DFT results

r2SCAN+U gives VO (Pmmn) a volume of 10.0 Å3/atom. Experiment gives VO (Fm-3m) a volume of 8.74 Å³/atom (diffraction).
r2SCAN+rVV10 predicts that In2GeSb2 (C2/m) has a volume of 27.2 Å3/atom.
r2SCAN predicts that BaSrY4O8 (Pmc21) has a volume of 15.1 Å3/atom.
r2SCAN gives Fe3Pd4 (I4/mmm) a volume of 13.9 Å3/atom.
r2SCAN predicts that perovskite GdGaO3 has a volume of 11.3 Å3/atom.
OFR2 gives TcNi7 (Fm-3m) a volume of 10.9 Å3/atom.
r2SCAN predicts that RuGa2 (Fddd) has a volume of 14.0 Å3/atom.
r2SCAN predicts that γ-Li2BeSiO4 has a volume of 9.0 Å3/atom. Measurements on Li2BeSiO4 (Pc) find a volume of 8.88 Å³/atom (diffraction).
r2SCAN+U predicts that NaMnCrF6 (P321) has a volume of 12.9 Å3/atom. Experiment gives NaMnCrF6 (P321) a volume of 12.98 Å³/atom (diffraction).
r2SCAN predicts that VO(SeO3) (P21/c) has a volume of 12.9 Å3/atom.
rev-vdW-DF2 predicts that Bi3Te2Se (P-3m1) has a volume of 33.3 Å3/atom.
r2SCAN+U gives PtVO4 (Cmmm) a volume of 10.3 Å3/atom.
r2SCAN gives NbNiAs2 (Pnma) a volume of 15.4 Å3/atom. Measurements on NbNiAs2 (Pnma) find a volume of 15.42 Å³/atom (diffraction).
r2SCAN predicts that IrSn2 (Fm-3m) has a volume of 21.5 Å3/atom. Measurements on it find a volume of 21.22 Å³/atom (diffraction).
r2SCAN gives Rb2KSbF6 (Fm-3m) a volume of 20.6 Å3/atom.
r2SCAN gives alpha-Ti3AlC2 a volume of 12.7 Å3/atom.